First-principles data

A sheet of vanadium diselenide (in the unit cell of NbSe$_2$) was studied in PBEsol, where its largest spin moment on one atom equals 0.953 μB.

rutile-type vanadium(II) fluoride was studied in WC+U, where its largest spin moment on one atom equals 2.474 μB.

Within PBE+U, monoclinic CaMnInF$_7$ [#15] is found to have a largest spin moment on one atom of 4.670 μB.

Within r²SCAN, orthorhombic AgMnVO$_5$ [#31] is found to have a largest spin moment on one atom of 3.440 μB.

Within PBE, Ca4Ni3C5 [C2/m] is found to have a largest spin moment on one atom of 0.000 μB.

monoclinic BaNi$_2$Ga$_2$O$_7$ [#15] was studied in r²SCAN, where its largest spin moment on one atom equals 1.850 μB.

Within PBE, tetragonal PdNi$_9$Al$_2$ [#123] is found to have a largest spin moment on one atom of 0.380 μB.

monoclinic KLaNiO$_3$ [#12] was studied in PBE+U, where its largest spin moment on one atom equals 1.620 μB.

cubic cobalt(II,III) oxide [#227] was studied in WC, where its largest spin moment on one atom equals 2.077 μB. When it is measured, the ordered moment is 3.02 μB (normal spinel, for Co).

A sheet of BiVBr6 (+3% uniaxial strain along a shortest lattice vector) was studied in PBEsol, where its largest spin moment on one atom equals 1.871 μB.

Within LDA+U, tetragonal NaMnAs [#129] is found to have a largest spin moment on one atom of 4.230 μB. Measurements on it find an ordered moment of 4.01 μB (PbFCl type, for Mn, extrapolated to 0 K).

P2MnFeO6 [R3m] was studied in revPBE, where its largest spin moment on one atom equals 4.029 μB.

Within r²SCAN, hexagonal Fe$_2$Se$_3$O$_9$ [#176] (uniaxial [0001] strain of +3%) (remark: not the ground state) is found to have a largest spin moment on one atom of 4.119 μB, an energy relative to the unstrained cell of 3.944 meV/atom and a uniaxial stress, positive in tension of 3.302 GPa.

Within PBE+U, monoclinic Na$_2$Ni$_2$O$_3$ [#14] is found to have a largest spin moment on one atom of 1.740 μB.

Within PBEsol, orthorhombic Co$_3$Al$_2$GeO$_8$ [#44] (uniaxial [100] strain of -2.25%) is found to have a largest spin moment on one atom of 2.193 μB, an energy relative to the unstrained cell of 3.002 meV/atom and a uniaxial stress, positive in tension of -4.639 GPa.

monoclinic Ag$_2$CoSnO$_4$ [#12] (alternating spin-up and spin-down (110) planes) was studied in LDA, where its largest spin moment on one atom equals 2.498 μB.